Computed values

Compound & Symmetry & Case & Functional & Volume per atom [Å³/atom] & experimental value \\
\hline
h-BN & P63/mmc & -0.75% uniaxial strain along [1-100] & rVV10 & 9 & unstrained BN (P63/mmc): volume = 9.04 Å³/atom (diffraction) \\